According to PBEsol, the (11-20) facet of BaCd₂P₂ in P-3m1 (8.9 Å thin film) has a calculated smallest direct gap of 0.721 eV. Measurements on bulk BaCd2P2 (P-3m1) find a band gap of 1.46 eV (powder, photoluminescence).

According to HSE06@PBE, the (100) facet of NaMgAs in P4/nmm (10.9 Å thin film) has a calculated smallest direct gap of 1.471 eV.

At the PBE0@PBE level, the (10-10) facet of wurtzite GaN in P6₃mc (5.6 Å thin film) shows a calculated smallest direct gap of 3.775 eV. Experimentally, bulk GaN (P63mc) has a band gap of 3.44 eV (direct).

According to PBEsol, the (0001) facet of β-Si₃N₄ (4.4 Å thin film) has a calculated smallest direct gap of 1.365 eV. Measurements on bulk Si3N4 (Fd-3m) find a band gap of 5.05 eV.

At the PBE0@PBE level, a sheet of MgCdI4 in C2/m (4 layers) shows a calculated smallest direct gap of 4.153 eV.

According to PBE+D3(BJ), the (11-20) facet of CuPt-ordered In₂SbAs (9.1 Å thin film) has a calculated smallest direct gap of 0.675 eV. As measured, InAs0.50Sb0.50 (alloy, zinc blende, F-43m) has a band gap of 0.11 eV (film, 5 K, magneto-infrared transmission).

At the HSE06 level, the (11-20) facet of R8 Si (d_slab = 7.0 Å, hydrogen termination) shows a calculated smallest direct gap of 2.102 eV. Measurements on bulk Si (phase not stated) find a smallest direct gap of 3.4 eV (4 K).

At the HSE06@PBE level, the (100) facet of GaAl₂P₃ in Imm2 (3.9 Å thin film) shows a calculated smallest direct gap of 3.093 eV.

At the optB88-vdW level, GeSi₂ in C2/m shows a calculated smallest direct gap of 1.196 eV.

At the PBE+D3(BJ) level, a 2D form of BiSb₃SeTe₅ in Cm (1 monolayer) shows a calculated smallest direct gap of 0.972 eV.

According to PBEsol, t-HfO₂ has a calculated smallest direct gap of 4.676 eV. Experiment gives HfO2 (monoclinic, P21/c) a smallest direct gap of 5.61 eV (powder, 300 K, diffuse reflectance).

According to HSEsol, a sheet of Sb2S3 in R-3m (2 layers) has a calculated smallest direct gap of 0.815 eV. Experiment gives bulk Sb2S3 (Pnma) a smallest direct gap of 1.72 eV (single crystal, optical absorption).

At the LDA level, the (110) facet of SnSeS in Imma (5.3 Å thin film) shows a calculated smallest direct gap of 0.958 eV.

At the r²SCAN+rVV10 level, a sheet of GaS in R-3m (2 layers) shows a calculated smallest direct gap of 2.457 eV. When GaS (3-layer polytype, R-3m) is measured, the band gap is 2.55 eV (film, room-temperature photoluminescence).

At the HSE06@PBE level, the (11-20) facet of w-AlN (6.3 Å thin film) shows a calculated smallest direct gap of 4.028 eV. Experimentally, bulk AlN (wurtzite, P63mc) has a band gap of 6.3 eV (298 K).

According to WC, InSe in Pnnm has a calculated smallest direct gap of 0.997 eV. As measured, InSe (rhombohedral, R3m) has a smallest direct gap of 1.35 eV.

At the HSE06 level, hexagonal-diamond Ge in P6₃/mmc shows a calculated smallest direct gap of 0.389 eV.

At the PBEsol level, δ-ZnCl₂ shows a calculated smallest direct gap of 4.019 eV.

At the HSEsol level, a 2D form of rhombohedral Sb₂Te₃ in R-3m (1 monolayer) shows a calculated smallest direct gap of 1.206 eV.

At the revPBE+D3(BJ) level, the (010) facet of PbGeO₄ in Cmmm (13.7 Å thin film) (remark: doubtful: the gap is so narrow that the bands may be crossed or inverted) shows a calculated smallest direct gap of 0.129 eV.

According to HSE06@PBE, the (110) facet of R-Nb₂O₅ in C2/m (11.0 Å thin film) has a calculated smallest direct gap of 4.465 eV. As measured, bulk Nb2O5 (orthorhombic T-phase, Pbam) has a band gap of 3.42 eV (powder, UV-vis spectroscopy).

According to HSE06, CdI2-type MgBr2 in P-3m1 has a calculated smallest direct gap of 5.584 eV. As measured, it has a band gap of 8.2 eV.

According to HSE06@PBE, a 2D form of BiSbTe₃ in P2₁/m (2 monolayers) has a calculated smallest direct gap of 0.734 eV.

At the PBE level, the (001) facet of Ba₂SnO₄ in I4/mmm (20.2 Å thin film) shows a calculated smallest direct gap of 2.334 eV.

At the HSE06@PBE level, Na₂PS₃ in C2/m shows a calculated smallest direct gap of 4.175 eV.

According to HSE06, a 2D form of α-GeSe (1 monolayer) has a calculated smallest direct gap of 1.544 eV. As measured, GeSe (Pnma) has a smallest direct gap of 1.52 eV (nanostructure, 4 layers, diffuse reflectance).

According to PBE0@PBE, the (001) facet of HfSnO₄ in P2₁/c (10.8 Å thin film) has a calculated smallest direct gap of 4.668 eV.

According to PBE, a slab cut parallel to the (110) plane of SrS (ca. 8 Å thick, outermost strontium exchanged for tin) has a calculated smallest direct gap of 1.078 eV.

According to GLLB-SC, the (0001) surface of CO2 in P3221 (7.7 Å film) has a calculated smallest direct gap of 8.892 eV.

At the r²SCAN+rVV10 level, rhombohedral Bi2Se3 in R-3m shows a calculated smallest direct gap of 0.388 eV. In experiments on Bi2Se3 (R-3m), the band gap is 0.28 eV (tetradymite type).

At the PBEsol level, SnPb₃Se₂Te₂ in C2/m shows a calculated smallest direct gap of 0.160 eV.

At the SCAN level, Ba₂SnPbO₆ in I4/m shows a calculated smallest direct gap of 0.519 eV.